C15 CaAl2 was studied in DFT (PBE), where its density of states within about 0.2 eV of the Fermi level equals 0.456 states/eV per atom. TiNbCN (No. 156) was studied in DFT (PBE), where its density of states within about 0.2 eV of the Fermi level equals 0.573 states/eV per atom. Within DFT-LDA, Sr2HfLaO6 (Fm-3m) is found to have a density of states within about 0.2 eV of the Fermi level of 0.596 states/eV per atom. Within DFT (PBEsol), Y2CoAg (No. 123) (remark: doubtful) is found to have a density of states within about 0.2 eV of the Fermi level of 0.786 states/eV per atom. Within DFT-LDA, NbWS4 (No. 8) (+2% equibiaxial strain in (100)) is found to have a density of states within about 0.2 eV of the Fermi level of 0.426 states/eV per atom. SnGe3 (P-4m2) was studied in r²SCAN+rVV10, where its density of states within about 0.2 eV of the Fermi level equals 0.039 states/eV per atom. Cu2BC2 (No. 139) was studied in DFT (PBE), where its density of states within about 0.2 eV of the Fermi level equals 0.321 states/eV per atom. Within DFT (PBE), Ag2PdSn (No. 6) is found to have a density of states within about 0.2 eV of the Fermi level of 0.387 states/eV per atom. Co3Pt2Cu3 (No. 99) (under +3.6% shear between [001] and [110]) was studied in DFT (PBEsol), where its density of states within about 0.2 eV of the Fermi level equals 0.878 states/eV per atom, its spin polarisation near the Fermi level equals -56.59 %, its largest spin moment on one atom equals 1.721 μB, its energy relative to the unstrained cell equals 5.855 meV/atom and its shear stress equals 4.300 GPa. Si2GeSn (No. 187) (+2.4% equibiaxial strain in (0001)) was studied in r2SCAN meta-GGA, where its density of states within about 0.2 eV of the Fermi level equals 0.115 states/eV per atom. CuGaSe2 (P4/mmm) (-1.5% uniaxial strain along [001]) was studied in DFT-LDA, where its density of states within about 0.2 eV of the Fermi level equals 0.388 states/eV per atom and its mean Fermi velocity equals 7.640 10⁵ m/s. La2Cu2I (No. 187) (constrained to the La2Ni2I lattice) was studied in DFT (PBEsol), where its density of states within about 0.2 eV of the Fermi level equals 0.800 states/eV per atom. AlTaSe4 (P2/m) (on the lattice of GaTaSe4) was studied in PBE+D3(BJ), where its density of states within about 0.2 eV of the Fermi level equals 0.234 states/eV per atom. HfNi2Si2 (No. 139) was studied in RPBE, where its density of states within about 0.2 eV of the Fermi level equals 0.541 states/eV per atom. C15 HfCo2 (Fd-3m) was studied in r2SCAN meta-GGA (remark: doubtful: the average over energy may be far from the value at the Fermi level itself, and can even change the other way), where its density of states within about 0.2 eV of the Fermi level equals 0.478 states/eV per atom and its spin polarisation near the Fermi level equals -0.42 %. TiNbAlC (No. 164) (+1.5% equibiaxial strain in (0001)) was studied in DFT-LDA, where its density of states within about 0.2 eV of the Fermi level equals 0.327 states/eV per atom. Sr2NbTiO6 (P4/mmm) (+3% biaxial strain in the (100) plane) was studied in rev-vdW-DF2, where its density of states within about 0.2 eV of the Fermi level equals 0.213 states/eV per atom, its energy relative to the unstrained cell equals 25.58 meV/atom and its mean in-plane stress, positive in tension equals 9.941 GPa. B2NP (No. 164) was studied in rev-vdW-DF2, where its density of states within about 0.2 eV of the Fermi level equals 0.286 states/eV per atom. Within DFT (PBE), Cu2CoAl (No. 156) is found to have a density of states within about 0.2 eV of the Fermi level of 0.707 states/eV per atom, a mean Fermi velocity of 3.291 10⁵ m/s and a spin polarisation near the Fermi level of -38.23 %. Within SCAN, awaruite (Ni3Fe) is found to have a density of states within about 0.2 eV of the Fermi level of 0.575 states/eV per atom, a mean Fermi velocity of 3.982 10⁵ m/s, a spin polarisation near the Fermi level of -54.91 % and a largest spin moment on one atom of 3.163 μB. In the lab, it shows an ordered moment of 2.75 μB (for Fe, neutron diffraction). RuNiGaAl (No. 99) (-1% equibiaxial strain in (001)) was studied in DFT-LDA, where its density of states within about 0.2 eV of the Fermi level equals 0.345 states/eV per atom, its mean Fermi velocity equals 5.422 10⁵ m/s, its energy relative to the unstrained cell equals 2.778 meV/atom and its mean in-plane stress, positive in tension equals -3.410 GPa. Within DFT (PBEsol), Fe4Co3Ni (No. 65) (under +1.5% shear between [100] and [010]) is found to have a density of states within about 0.2 eV of the Fermi level of 1.019 states/eV per atom, a spin polarisation near the Fermi level of -72.28 %, a largest spin moment on one atom of 2.684 μB, an energy relative to the unstrained cell of 0.994 meV/atom and a shear stress of 1.943 GPa. Within vdW-DF, rock-salt zirconium(III) nitride (No. 225) is found to have a density of states within about 0.2 eV of the Fermi level of 0.327 states/eV per atom and a mean Fermi velocity of 10.34 10⁵ m/s. HfMoN2 (P-3m1) was studied in DFT (PBEsol), where its density of states within about 0.2 eV of the Fermi level equals 0.284 states/eV per atom. TiReS2Se2 (R3m) (on the lattice of WReS2Se2) was studied in optB88-vdW, where its density of states within about 0.2 eV of the Fermi level equals 0.835 states/eV per atom. CSi3 (No. 115) (under +1.5% shear between [100] and [001]) was studied in r2SCAN meta-GGA, where its density of states within about 0.2 eV of the Fermi level equals 0.102 states/eV per atom. Within AM05, LaHg2 (P6/mmm) (-2% biaxial strain in the (0001) plane) is found to have a density of states within about 0.2 eV of the Fermi level of 0.835 states/eV per atom, a mean Fermi velocity of 4.557 10⁵ m/s and a mean in-plane stress, positive in tension of -4.431 GPa. An atomically thin sheet of iridium(IV) oxide (both in-plane lattice constants changed by +1%) was studied in r²SCAN+SOC, where its density of states within about 0.2 eV of the Fermi level equals 0.946 states/eV per atom, its energy relative to the unstrained cell equals 3.432 meV/atom and its mean in-plane stress, positive in tension equals 2.047 N/m. TiW3C2N2 (P3m1) was studied in DFT (PBEsol), where its density of states within about 0.2 eV of the Fermi level equals 0.366 states/eV per atom. Within rSCAN, VMoN2 (P-3m1) (+3% uniaxial strain along [0001], other dimensions held) is found to have a density of states within about 0.2 eV of the Fermi level of 0.503 states/eV per atom and a mean Fermi velocity of 4.812 10⁵ m/s. Within DFT (PBEsol), SbFeO3 (No. 161) (magnetic ordering: ferromagnetic) is found to have a density of states within about 0.2 eV of the Fermi level of 0.691 states/eV per atom, a spin polarisation near the Fermi level of -62.26 % and a largest spin moment on one atom of 2.273 μB. B2 ScRu (uniaxial ε_[110] = +3%, ε_⊥ = 0) was studied in DFT (PBEsol), where its density of states within about 0.2 eV of the Fermi level equals 0.944 states/eV per atom, its mean Fermi velocity equals 5.081 10⁵ m/s, its energy relative to the unstrained cell equals 9.433 meV/atom and its uniaxial stress, positive in tension equals 6.371 GPa.